rhombohedral InB4As2P3 in R3m / HSE06 / DOS near E_F (about ±0.2 eV): 0.120 states/eV per atom
tetragonal Y2BiO2 in I4/mmm, under uniaxial strain of +4.5% in the [100] direction / r2SCAN+SOC / DOS near E_F (about ±0.2 eV): 0.133 states/eV per atom / longitudinal stress in uniaxial tension (+) or compression (−): 4.091 GPa
trigonal La2Ag2SiZn in P3m1 / BEEF-vdW / DOS near E_F (about ±0.2 eV): 0.956 states/eV per atom
tetragonal TiTa2Si2 in P4/mbm / r2SCAN-L / DOS near E_F (about ±0.2 eV): 0.269 states/eV per atom
IrAl5 in Pmmm / PBEsol / DOS near E_F (about ±0.2 eV): 0.365 states/eV per atom
RuAgO3 in Pmmm / BEEF-vdW / DOS near E_F (about ±0.2 eV): 0.626 states/eV per atom
cubic LiLaScCd in F-43m / HSE03 / DOS near E_F (about ±0.2 eV): 1.113 states/eV per atom / mean magnitude of the group velocity on the Fermi surface: 2.730 10⁵ m/s / G_Hill: 20.60 GPa / VRH-averaged elastic modulus E: 53.51 GPa / elastic stiffness coefficient c11: 61.33 GPa / elastic stiffness coefficient c12: 35.92 GPa
monoclinic HfTiMo2Si4 in Pm / PBEsol / DOS near E_F (about ±0.2 eV): 0.474 states/eV per atom / G_Hill: 100.9 GPa / VRH-averaged elastic modulus E: 256.5 GPa / Hill-averaged Poisson ratio: 0.271 / isotropic aggregate V_P: 6.560 km s⁻¹ / aggregate shear-wave velocity V_S: 3.676 km s⁻¹
rhombohedral ScGeSbTe4 in R3m, (0001) plane strained biaxially by -1.5% / TM / DOS near E_F (about ±0.2 eV): 0.126 states/eV per atom
Mg2GaSi in Amm2 / TM (remark: doubtful: the cell isn't fully relaxed) / DOS near E_F (about ±0.2 eV): 0.217 states/eV per atom / mean magnitude of the group velocity on the Fermi surface: 8.335 10⁵ m/s
tetragonal Ag2CdVTe4 in I-42m / PBEsol / DOS near E_F (about ±0.2 eV): 0.384 states/eV per atom / spin polarisation of the electronic states near the Fermi level: 98.48 % / G_Hill: 9.32 GPa / VRH-averaged elastic modulus E: 26.27 GPa / elastic stiffness coefficient c11: 59.95 GPa / elastic stiffness coefficient c12: 46.14 GPa
YScAl4 in F-43m / PBEsol / DOS near E_F (about ±0.2 eV): 0.640 states/eV per atom / G_Hill: 66.83 GPa / VRH-averaged elastic modulus E: 160.0 GPa / elastic stiffness coefficient c11: 184.6 GPa / elastic stiffness coefficient c12: 39.60 GPa / elastic stiffness coefficient c44: 63.28 GPa
tetragonal BaCa2LaIr in P4/mmm / optB88-vdW / DOS near E_F (about ±0.2 eV): 0.812 states/eV per atom
BaMgAu2Al2 in P-3m1 / r2SCAN+SOC / DOS near E_F (about ±0.2 eV): 0.383 states/eV per atom
tetragonal CaLa2GeN in P4/mmm / HISS / DOS near E_F (about ±0.2 eV): 0.313 states/eV per atom
Hf2Nb2N3 in Imm2 / OFR2 / DOS near E_F (about ±0.2 eV): 0.411 states/eV per atom
Mg2IrCu3 in R-3m / LDA / DOS near E_F (about ±0.2 eV): 0.411 states/eV per atom
cubic InRhPdZn in F-43m / WC / DOS near E_F (about ±0.2 eV): 0.491 states/eV per atom / mean magnitude of the group velocity on the Fermi surface: 5.370 10⁵ m/s
orthorhombic YGe3 in Cmcm, under uniaxial strain of -2% in the [010] direction / v2-sregTM / DOS near E_F (about ±0.2 eV): 0.322 states/eV per atom
hexagonal MnCoGe in P63/mmc, +2.4% biaxial strain in the (10-10) plane / HSE06 / DOS near E_F (about ±0.2 eV): 0.364 states/eV per atom / spin polarisation of the electronic states near the Fermi level: -22.42 % / highest spin moment of any atom: 4.020 μB / E_strain: 9.711 meV per atom / average in-plane normal stress (+ tensile, − compressive): 4.675 GPa [experiment: MnCoGe (hexagonal Ni2In-type, P63/mmc): ordered moment 2.4 μB (for Mn, NMR)]
tetragonal Cd2La2Sb2N in I4/mmm, lattice parameters set to Mg2La2Sb2N values / LDA / DOS near E_F (about ±0.2 eV): 0.356 states/eV per atom
tetragonal Fe2CuAl3 in P4/mmm, under uniaxial strain of -0.75% in the [110] direction / WC / DOS near E_F (about ±0.2 eV): 0.823 states/eV per atom / spin polarisation of the electronic states near the Fermi level: -13.37 % / highest spin moment of any atom: 0.097 μB
rhombohedral Sn2AsTe in R-3m / HSE06 / DOS near E_F (about ±0.2 eV): 0.495 states/eV per atom
hexagonal CdCu in P-6m2 / mBEEF / DOS near E_F (about ±0.2 eV): 0.309 states/eV per atom / mean magnitude of the group velocity on the Fermi surface: 11.96 10⁵ m/s
Ag5Sn in R32, on the lattice of Pd5Sn / vdW-DF3-opt2 / DOS near E_F (about ±0.2 eV): 0.239 states/eV per atom
TaIr in P4/mmm, +1.5% uniaxial strain along [100] / HSE06 / DOS near E_F (about ±0.2 eV): 0.613 states/eV per atom / mean magnitude of the group velocity on the Fermi surface: 7.334 10⁵ m/s / E_strain: 3.031 meV per atom / longitudinal stress in uniaxial tension (+) or compression (−): 5.058 GPa
rhombohedral Ti2InN in R-3m / HSE06 / DOS near E_F (about ±0.2 eV): 0.366 states/eV per atom / mean magnitude of the group velocity on the Fermi surface: 3.410 10⁵ m/s
tetragonal BaMgAg in P4/nmm / PBEsol (remark: doubtful: the average over energy may be far from the value at the Fermi level itself, and can even change the other way) / DOS near E_F (about ±0.2 eV): 0.825 states/eV per atom
cubic MgZr3P in Pm-3m / MS-PBEl / DOS near E_F (about ±0.2 eV): 0.643 states/eV per atom
NbPt in P4/nmm, on the lattice of WPt / MS-PBEl / DOS near E_F (about ±0.2 eV): 0.582 states/eV per atom / mean magnitude of the group velocity on the Fermi surface: 5.297 10⁵ m/s
cubic Ca3GaO in Pm-3m / WC / DOS near E_F (about ±0.2 eV): 0.733 states/eV per atom
tetragonal Y2ZnIn in P4/mmm, under uniaxial strain of +2.4% in the [001] direction / LAK / DOS near E_F (about ±0.2 eV): 0.629 states/eV per atom / mean magnitude of the group velocity on the Fermi surface: 3.994 10⁵ m/s / E_strain: 2.254 meV per atom / longitudinal stress in uniaxial tension (+) or compression (−): 1.341 GPa